GaAlO₃ (101̄1) [R3̄], 8.1 Å thick layer by HSE06@PBE → calculated minimum direct band gap 4.393 eV [measured: GaAlO3 (alloy, R-3c): band gap 6.45 eV (film, XPS energy-loss onset)]
InGaS₂Te [Imm2] by HSE06 → calculated minimum direct band gap 2.696 eV
CaZnF₄ (010) [Cmmm], 14.1 Å thick layer by GLLB-SC → calculated minimum direct band gap 8.354 eV
galena (PbS) by HSE06 → calculated minimum direct band gap 0.774 eV [measured: smallest direct gap 0.41 eV (rocksalt, 300 K)]
HfSnS₂Se₂ [P2/m], two-dimensional (2D) nanosheet, layer number N = 1 by HSE06 (remark: doubtful: the gap is so narrow that the bands may be crossed or inverted) → calculated minimum direct band gap 0.897 eV
β-BaCu₂S₂ (100), 3.9 Å thick layer by rSCAN → calculated minimum direct band gap 0.583 eV [measured: bulk BaCu2S2 (α, Pnma): band gap 2.3 eV]
WSTe [P6₃mc] by r2SCAN → calculated minimum direct band gap 1.634 eV
GaSBr [Pmmn], sheet, 1 layer by PBE0@PBE → calculated minimum direct band gap 3.125 eV
In2GaAs2Sb [P3m1], (11-20) surface, 8.6 Å film by PBE → calculated minimum direct band gap 0.819 eV
Tl₃AsSe₂S (010) [Cm], 4.8 Å thick layer by HSE06@PBE → calculated minimum direct band gap 2.654 eV
Mg₂SnSiN₄ (100) [I4̄], 11.8 Å thick layer by PBE+D3 → calculated minimum direct band gap 0.256 eV
BiSbSeTe₂ [C2/m], two-dimensional (2D) nanosheet, layer number N = 1 by HSE06@PBE → calculated minimum direct band gap 1.456 eV
LaSi₂NbO₈ (100) [I4̄m2], 3.4 Å thick layer by HSE06@PBE → calculated minimum direct band gap 3.495 eV
Pb₂OFCl (110) [Cmme], 10.6 Å thick layer by HSE06 → calculated minimum direct band gap 3.761 eV
t-ZrO₂ (100), 7.2 Å thick layer by HSE06 → calculated minimum direct band gap 5.135 eV [measured: ZrO2 (tetragonal, P42/nmc): smallest direct gap 5.87 eV (film, nanostructure, 5 nm layers in Al2O3 nanolaminate, Al2O3 absorption subtracted, optical transmission and reflection)]
AuPS₄ (100) [I4̄], 13.1 Å thick layer by vdW-DF-cx → calculated minimum direct band gap 0.550 eV